Computed values

* monoclinic NaBa2VO5 (P21/m): r2SCAN volume per atom 17 Å³ per atom
* hexagonal TmMgPt (P-62m): r2SCAN volume per atom 20 Å³ per atom
* La2Cu2In (P4/mbm): r2SCAN volume per atom 24 Å³ per atom; vs experimental value: volume 24.39 Å³/atom (diffraction)
* Nb2Sn5 (P4/mbm): r²SCAN+rVV10 volume per atom 22 Å³ per atom
* tetragonal NaCeNTe (P4/nmm): r²SCAN+rVV10 volume per atom 22 Å³ per atom
* monoclinic FeCoSi2 (P21): r2SCAN volume per atom 11 Å³ per atom
* cubic As4O6: r2SCAN volume per atom 18 Å³ per atom; vs experimental value: volume 16.97 Å³/atom (295 K, diffraction)
* SrCoO3 (P63/mmc): r²SCAN+U volume per atom 12 Å³ per atom; vs experimental value: SrCoO3 (Pm-3m): volume 11.23 Å³/atom (diffraction)
* rhombohedral LaSmThAl6 (R3m): r2SCAN volume per atom 23 Å³ per atom
* cubic ThO2 (Fm-3m): r2SCAN volume per atom 15 Å³ per atom; vs experimental value: volume 14.63 Å³/atom (diffraction)
* tetragonal Na2Au (I4/mcm): r2SCAN volume per atom 25 Å³ per atom; vs experimental value: volume 25.31 Å³/atom (diffraction)
* orthorhombic WOSe2 (Cmme): r²SCAN+rVV10 volume per atom 23 Å³ per atom
* Na2BaO2 (P-3m1): r2SCAN volume per atom 17 Å³ per atom
* Dy5Pd2Cd (I4/mcm): r2SCAN volume per atom 25 Å³ per atom
* GdSeI (Pmmn): r²SCAN+rVV10 volume per atom 36 Å³ per atom
* monoclinic LiGaSi2N4 (Pm): r2SCAN volume per atom 10 Å³ per atom
* tetragonal YCuAs2 (P4/nmm): r2SCAN volume per atom 19 Å³ per atom; vs experimental value: volume 18.67 Å³/atom (293 K, diffraction)
* NiSbSe (P213): r²SCAN+rVV10 volume per atom 19 Å³ per atom; vs experimental value: volume 18.79 Å³/atom (diffraction)
* fcc Ni, without spin polarization: r2SCAN volume per atom 10 Å³ per atom; vs experimental value: Ni (Fm-3m): volume 10.94 Å³/atom (293 K, diffraction)
* tetragonal Cs2Ag2IBr3 (P-4m2): r²SCAN+rVV10 volume per atom 35 Å³ per atom
* orthorhombic antiperovskite Ba3GeO: r²SCAN+rVV10 volume per atom 30 Å³ per atom
* HgIn2Se4 (I-4): HSE06+D3 volume per atom 27 Å³ per atom; vs experimental value: volume 28.00 Å³/atom (diffraction)
* orthorhombic K2ZnSi2O6 (C2221): r2SCAN volume per atom 14 Å³ per atom; vs experimental value: volume 14.29 Å³/atom (293 K, diffraction)
* orthorhombic ordered CsTe0.5S1.5 (Pnma): r²SCAN+rVV10 volume per atom 41 Å³ per atom